Computed values

Task: estimate the r²SCAN result for beta-lead difluoride (remark: without LO-TO splitting).
Answer: maximum zone-center phonon frequency (no LO-TO splitting) 250 cm⁻¹
Experimentally, PbF2 (Fm-3m) has a highest zone-centre phonon of 257 cm⁻¹ (300 K, Raman scattering).

Task: estimate the PET-MAD-S 1.6+D3(BJ) (machine-learned potential) result for ordered In0.5Al0.5P0.5As0.5 (No. 160) (remark: without LO-TO splitting).
Answer: maximum zone-center phonon frequency (no LO-TO splitting) 377 cm⁻¹